## ZrNb3C4 (space group #139)
r2SCAN meta-GGA results
formation energy: -0.8 eV/atom

## Sc2ZnAl (space group #123), (110) biaxial strain, ε_∥ = +3%, ε_⊥ = 0
PET-OMAD-S (machine-learned potential) results
lowest optical phonon at the zone centre (negative if imaginary): 143.4 cm⁻¹

## Hg7S6Se (space group #160)
PET-OMAD-S+D3(BJ) (machine-learned potential) results
elastic constant C44: 10.35 GPa
Poisson's ratio (Hill average): 0.408
longitudinal speed of sound in a polycrystal: 3.139 km/s
transverse speed of sound in a polycrystal: 1.235 km/s
elastic Debye temperature: 142.5 K

## Al3P2N (space group I-4m2)
PET-OMat-S (machine-learned potential) results
lowest optical phonon at the zone centre (negative if imaginary): 127.4 cm⁻¹

## TiTaCu (space group #129)
HISS results
computed band gap: 0.0 eV

## CaMg2Bi2 (space group P-3m1), +0.75% biaxial strain in the (0001) plane
r2SCAN meta-GGA results
lowest optical phonon at the zone centre (negative if imaginary): 58.09 cm⁻¹
mean lattice thermal conductivity at 300 K: 4.518 W/(m K)
lattice thermal conductivity across the c axis at 300 K: 4.606 W/(m K)
lattice thermal conductivity along the c axis at 300 K: 4.343 W/(m K)
mean lattice thermal conductivity at 300 K with a single isotope of each element: 4.544 W/(m K)
experiment: unstrained CaMg2Bi2 (P-3m1): thermal conductivity 2.91 W/(m K) (polycrystal, 295 K, less the electrons' part, measured total less Wiedemann-Franz electronic part); unstrained CaMg2Bi2 (P-3m1): thermal conductivity 2.9 W/(m K) (polycrystal, 302 K, less the electrons' part)

## Ca6PtAg (space group #38), +0.75% uniaxial deformation along [010]
DFT (PBEsol) results
lowest optical phonon at the zone centre (negative if imaginary): 56.61 cm⁻¹

## Co4PtAl5 (space group #123)
PBEsol+DMFT results
largest lasting moment of a d shell in the paramagnet: 0.151 μB
largest instantaneous moment of a d shell: 1.319 μB
mass enhancement of the quasiparticles: 1.331